| formula | space group | case | measured | method | result |
|---|---|---|---|---|---|
| NaAgSe | F-43m | - | - | DFT (PBEsol) | V/N 22.2 Å³ per atom |
| rock-salt CaO | Fm3̄m, cubic | biaxially strained by +1.6% in the (111) plane, cell otherwise fixed | unstrained CaO (Fm-3m): band gap 7.0 eV | DD-RSH-CAM | calculated Eg 7.13 eV |
| NbAu5 | Cmmm | - | - | DFT (PBEsol) | V/N 17.1 Å³ per atom |
| L12 Cu3Al | Pm-3m | - | - | DFT-LDA | mean density of states in a window of roughly ±0.2 eV centred on EF 0.288 states/eV per atom; average electron speed at the Fermi level 10.78 10⁵ m/s; free-carrier plasma energy averaged over all directions 9.085 eV; direction-averaged ρλ 6.796 10⁻¹⁶ Ω m² |
| ordered Sc₀.₅Ga₀.₂₅Al₀.₂₅N | I4̄, tetragonal | - | - | DFT (PBEsol) | Debye temperature (elastic) 538.2 K |
| K₂Li₂ZrSe₄ | C222, orthorhombic | - | - | r2SCAN meta-GGA | E_f -1.49 eV atom⁻¹ |
| V₂In₃ | C2/m, monoclinic | - | - | r²SCAN+SOC | V/N 19.1 Å³ per atom |
| La₃ZnIn₂ | P4/mmm, tetragonal | - | - | r²SCAN+SOC | E_f -0.54 eV atom⁻¹ |
| Cu₂AlBSe₄ | I4̄, tetragonal | +1.5% strain applied along the [001] axis | - | vdW-DF3-opt1 | V/N 19.1 Å³ per atom |
| Ni₆Ga₄AlTl | I4/mmm, tetragonal | - | - | DFT (PBEsol) | bulk modulus B 162 GPa |
| ordered Ta₀.₂₅Nb₀.₇₅Mo | Pmmm, orthorhombic | - | - | PET-OMat-S (machine-learned potential) | G_VRH 56.47 GPa; VRH Young's modulus 155.7 GPa; Poisson's ratio (Hill) 0.379; longitudinal sound speed in the polycrystalline material 5.288 km s⁻¹; vt (polycrystal) 2.336 km s⁻¹; Debye temperature (elastic) 305.8 K |
| Ti₂Hf₃WC₃ | P3m1, trigonal | - | - | r2SCAN meta-GGA | V/N 14.6 Å³ per atom |
| Ti6Al2C | P-62m | - | - | DFT (PBEsol) | mean density of states in a window of roughly ±0.2 eV centred on EF 0.730 states/eV per atom; G_VRH 96.32 GPa; VRH Young's modulus 235.4 GPa; elastic constant C11 256.1 GPa; elastic constant C12 74.69 GPa; elastic constant C13 90.58 GPa |
| ordered Ti₁.₅Hf₀.₅CN | Cmmm, orthorhombic | - | - | r2SCAN meta-GGA | intrinsic resistivity at 300 K 20.4 micro-ohm cm |
| Ni2GeSi | Pmn21 | - | - | DFT-LDA | calculated Eg 0.00 eV |
| KSnBrI2 | P21/m | - | - | r²SCAN+rVV10 | calculated Eg 2.58 eV |